According to PBE+D3(BJ), trigonal ZrWS4 (P-3m1) has a min. optical phonon freq. at Γ (imag. as negative) of 15.79 cm-1.
At the DFT-PBEsol level, monoclinic Ir6MoTi5 (Pm) shows an electronic DOS in a window of about ±0.4 eV centered on the Fermi energy of 0.729 states/eV per atom.
At the HSEsol level, cubic perovskite TiCaO3 (biaxial ε_∥ = +2%, (001) plane) shows a calculated E_gap of 3.18 eV. In the lab, unstrained TiCaO3 (orthorhombic, Pnma) shows a band gap of 3.6 eV.
According to revPBE, trigonal Tl9Sb2AsS9 (P3m1) (biaxial ε_∥ = +1%, (11-20) plane) (remark: doubtful) has a harmonic average of the effective mass of holes over crystal directions of 0.552 mₑ.
At the PET-OMAD-S (machine-learned potential) level, tetragonal NbTi2C2N (I4mm) (-3% [100] uniaxial strain) shows a mean atomic volume of 10.0 Å3/atom.
According to DFT-r2SCAN, a freestanding sheet of ScTeCl (uniaxial strain of -2% parallel to the shortest primitive vector) has a lattice parameter along the a axis of 4.390 Å, a nearest-neighbor distance averaged over all atoms of 2.452 Å, an out-of-plane distance between the outermost atoms of 5.930 Å, a minimum first-shell coordination distance d_min of Sc of 2.265 Å, a longest center-to-vertex distance in the Sc coordination polyhedron of 2.265 Å and a lateral strain ε_lat (in-plane) of 1.302 %.
At the vdW-DF-cx level, hexagonal VTa2N3 (P-6) shows a mean atomic volume of 10.6 Å3/atom.
At the DFT-r2SCAN level, monoclinic VMoTa2C4 (C2/m) shows a minimum first-shell coordination distance d_min of C of 2.148 Å and a longest center-to-vertex distance in the C coordination polyhedron of 2.226 Å.
According to r2SCAN+rVV10, NbW3Te8 (Pmm2) has a ΔH_f of -0.19 eV per atom.
At the SevenNet-0 (machine-learned potential) level, tetragonal AlScLa2O6 (P4/mmm) (under an applied pressure of 1.5 GPa) shows a mean atomic volume of 12.2 Å3/atom.
At the DFT-PBE level, trigonal WHfN (P31m) shows an electronic DOS in a window of about ±0.2 eV centered on the Fermi energy of 0.290 states/eV per atom.
According to PET-OMat-S (machine-learned potential), monoclinic Pb2Si3 (C2/m) has a min. optical phonon freq. at Γ (imag. as negative) of 33.46 cm-1.
According to Stillinger-Weber (force field), ZnSe (P3m1) has a mean atomic volume of 22.8 Å3/atom. Experimentally, ZnSe (F-43m) has a volume of 22.55 Å³/atom (diffraction).
At the DFT-PBE level, a sheet of HfTiSe2Te2 (on the lattice of HfZrSe2Te2) shows a work function of 4.94 eV.
At the PET-OMat-S (machine-learned potential) level, Mn3Ni3Sn2 (P4mm) shows a K_0 of 96 GPa.
At the DFT-PBEsol level, wurtzite LiF (biaxial ε_∥ = -2%, (11-20) plane) shows a total (electronic + ionic) dielectric constant of 4.4. In experiments on unstrained LiF (Fm-3m), the static permittivity is 9 (298 K, dc).